When rock-salt barium monotelluride (r2SCAN+rVV10 optimized structure) is calculated with G₀W₀@HSE06, the calculated band gap E<sub>g</sub> is 3.16 eV.

We ran CAM-B3LYP on Cs2ZnSn3Se8 (P212121) (on the r2SCAN+rVV10 structure) and found that its calculated band gap E<sub>g</sub> is 4.50 eV. Experiment gives Cs2ZnSn3Se8 (P212121) a band gap of 2.12 eV (orthorhombic).

We ran r2SCAN meta-GGA on CsCl-type caesium bromide (Pm-3m) and found that its calculated band gap E<sub>g</sub> is 5.16 eV. As measured, it has a band gap of 7.3 eV.

When cristobalite-type boron orthophosphate (I-4) (structure relaxed at the r²SCAN level) is calculated with G₀W₀@HSE06, the calculated band gap E<sub>g</sub> is 11.68 eV.